formula & symmetry & case & functional & theoretical bandgap energy [eV] & lab value \\
\hline
GaZn4Au & No. 123 & - & HISS & 0.00 & - \\
(110)-oriented Al3Co2Ru surface & No. 123 & 8.2 Å film & HSE12 & 0.00 & - \\
β-gallium mononitride & - & - & DD-r2SCANH & 3.38 & band gap 3.24 eV (zincblende, 300 K, direct) \\
(100)-oriented Cd5S4Se surface & No. 82 & 13.9 Å film & HSE06 & 1.74 & - \\
Ru5W & - & film with its surfaces parallel to the (10-10) planes, about 8 Å thick ({11-20} on the underlying hexagonal axes), with Co for the outermost Ru & HSE06 & 0.00 & - \\
(010)-oriented Rh2Sc7Se2 surface & No. 44 & 14.0 Å film & HSE06 & 0.00 & - \\
TaO2I & No. 63 & 2D sheet, 2 layers & HSE06+D3 & 1.56 & - \\
CdHgOSe & Pca21 & (100) surface, 10.0 Å film & PBEsol & 0.45 & - \\
GaIn3NAs3 & No. 8 & - & PBEsol & 0.00 & - \\
LaAgSeTe & R-3m & (11-20) surface, 9.5 Å film & LDA & 1.48 & - \\
(010)-oriented GaAuS2 surface & No. 9 & 8.4 Å film & GW (G0W0 from r2SCAN) & 3.31 & - \\
PtSSe & C2/m & sheet, 1 layer & BEEF-vdW & 1.49 & - \\
Bi2SnHg & - & film with its surfaces parallel to the (11-20) planes, about 9 Å thick ({110} on the underlying cubic axes), with Mg for the outermost Hg & HSE06 & 0.00 & - \\
Cu4Ni & No. 139 & - & PBEsol & 0.00 & Cu0.8Ni0.2 (alloy): band gap 0 eV (metallic, no gap) \\
Zn3HgSTe3 & No. 156 & - & HSE12s & 0.55 & - \\
(100)-oriented In2STe2 surface & No. 44 & 4.4 Å film & rev-vdW-DF2 & 1.59 & - \\
Pb2Cs4Cl4IBr3 & No. 38 & - & PBEsol & 2.34 & - \\
Cu2IrMg4 & - & film with its surfaces parallel to the (0001) planes, about 14 Å thick (on the ordered crystal's own axes), with In for the outermost Mg & v2-sregTM & 0.00 & - \\
La2PtNiZn4 & Amm2 & - & mBEEF & 0.00 & - \\
SnGeO4 & Pmmm & (100) surface, 7.6 Å film & BEEF-vdW & 0.50 & - \\
(100)-oriented H2V2O5 surface & No. 12 & 6.0 Å film & HSE06 & 2.31 & H2V2O5 (C2/m): optical gap 1.2 eV (nanostructure, absorption onset from reflectance) \\
In2Cd4CuNaS8 & No. 38 & - & HSE06 & 1.73 & - \\
(100)-oriented GaCu2CaGe surface & No. 44 & 12.0 Å film & r²SCAN & 0.00 & - \\
(10-11)-oriented lanthanum yttriate surface & No. 191 & 4.0 Å film & HSE06 & 3.75 & - \\
(010)-oriented HgGeSe surface & No. 11 & 9.9 Å film & HISS+SOC & 0.19 & - \\
Fe2CoAl & F-43m & - & HSE06 & 0.00 & - \\
AlIr2NbCa & No. 119 & - & PBEsol+DMFT & 0.00 & - \\
HoRu2Si2 & I4/mmm & - & r²SCAN & 0.00 & - \\
Cu2Pd6V & No. 12 & - & HSE06 & 0.00 & - \\
B5P2AsSb2 & No. 1 & - & HSE03 & 1.41 & - \\
(010)-oriented Pd11V surface & No. 65 & 5.8 Å film & r2SCAN+SOC & 0.00 & - \\
Sn2TiS2Se4 & No. 12 & 2D sheet, 2 layers & HISS & 0.97 & - \\